LiGaSi2O6 clinopyroxene (C2/c): calculated and measured properties

Volume: calculated: DFT (PBE) 10.59 Å³/atom; DFT (PBEsol) 10.22 Å³/atom; hybrid DFT (HSE06) 10.22 Å³/atom; MACE-MPA-0 (machine-learned potential) 10.6 Å³/atom; r2SCAN+rVV10 10.06 Å³/atom; DFT (r2SCAN) 10.16 Å³/atom; r2SCAN+D4 10.06 Å³/atom | experiment: 10.12 Å³/atom (303 K, diffraction); 10.13 Å³/atom (323 K, diffraction)